Calculated properties

1. Rb2Te (P63/mmc): revPBE+D3(BJ) harmonic mean of the directional hole effective masses 0.523 m0
2. Ta5MoC3N3 (P3m1), +2% uniaxial strain along [11-20]: PET-OMat-S (machine-learned potential) volume 10.9 Å³ per atom
3. BaSrRuO₄ (#107), +1% (001) biaxial strain: DFT (PBE) calculated band gap Eg 0.00 eV
4. InGa₃P₃Sb (#25), uniaxially strained by +1.2% along [100]: optB88-vdW volume 24.8 Å³ per atom
5. Mg₄CdZnAs₄ (#6): MACE-MPA-0 (machine-learned potential) wavenumber of the lowest-lying optical phonon at the Brillouin zone centre (negative if imaginary) 44.96 cm^-1
6. RbNbF₃ (#221), uniaxial [110] strain of +2.4%, laterally clamped: CHGNet 0.3.0 (machine-learned potential) strain energy per atom 2.892 meV/atom, axial stress under uniaxial loading (tensile positive) 2.312 GPa
7. niccolite (nickel arsenide), +2% (101̄0) biaxial strain: PET-OMat-S (machine-learned potential) wavenumber of the lowest-lying optical phonon at the Brillouin zone centre (negative if imaginary) 111.6 cm^-1
8. Al₂Cu (#164), +2.4% biaxial strain in (0001), no Poisson relaxation: EAM (force field) strain energy per atom 13.69 meV/atom, average in-plane normal stress (+ tensile, − compressive) 6.350 GPa
9. Al₅InAs₆ (#157): RPBE volume 25.0 Å³ per atom
10. 3R-copper(I) aluminate, -1.2% (0001) biaxial strain: DFT (PBE) static k value 9.6; vs experiment: unstrained CuAlO2 (R-3m): static permittivity 9.3 (single crystal, in the basal plane, infrared reflectance and fringe fit)
11. SrSc₂HfO₆ (#123), at 3 GPa: SCAN calculated band gap Eg 1.97 eV
12. Cs₂CuNbSe₄ (#70), uniaxially strained by +3% along [001]: DFT (PBEsol) strain energy per atom 1.471 meV/atom, axial stress under uniaxial loading (tensile positive) 0.508 GPa
13. Na₄SiCS₆ (#5): DFT (PBEsol) volume 21.5 Å³ per atom
14. Na₆ZnGa₂ (#12): DFT (PBEsol) average Ga-site bond length (first coordination sphere) 2.428 Å
15. ordered AlSe₀.₂₅S₀.₇₅ (#6): DFT (PBEsol) volume 23.5 Å³ per atom
16. InSb₃Te₆, 2D slab: DFT (PBEsol) a-axis length 4.242 Å, length of lattice vector b 7.290 Å, average nearest-neighbor distance 2.972 Å, thickness t measured between outermost atomic centres 7.297 Å
17. Ba₂MnMoO₆ (#225), +4.5% (001) biaxial strain: rSCAN maximum local spin moment 4.115 Bohr magnetons; vs experiment: unstrained Ba2MnMoO6 (Fm-3m): ordered moment 3.87 μB (for Mn, 1.5 K, neutron powder diffraction)
18. YInGaN₃ (#44), with the lattice vectors of YInAlN₃: DFT (PBEsol) average nearest-neighbor distance 2.187 Å, Ga-site bond length averaged over the 6 nearest neighbours 2.209 Å
19. Ni4TiPbO8 (F-43m), on the lattice of Ni4TiGeO8: DFT (PBEsol) average nearest-neighbor distance 1.906 Å, Pb-site bond length averaged over the 4 nearest neighbours 2.045 Å
20. ordered Si₂.₅Ge₀.₅N₄ (#9): DFT (PBEsol) electron effective mass 0.51 m0
21. W₃TiSi₈ (#71): DFT (PBEsol) formation enthalpy -0.48 eV per atom
22. In₂GaAlO₆ (#187), uniaxially strained by -1.6% along [0001]: HSE06@PBE calculated minimum direct energy gap 3.526 eV
23. gallium(II) telluride (#160): GW (G0W0 from PBEsol) calculated band gap Eg 0.78 eV; vs experiment: GaTe (C2/m): band gap 1.67 eV (optical absorption and photoluminescence)
24. ordered Mg₀.₆Zn₀.₄O (#166), at 8 GPa: DFT (PBE) a-axis length 2.983 Å, unit-cell parameter c 36.55 Å, crystallographic density Dx 5.017 g/cm^3, average nearest-neighbor distance 2.102 Å, shortest bond length from O to its first coordination sphere 2.083 Å, longest O bond length in the first coordination shell 2.137 Å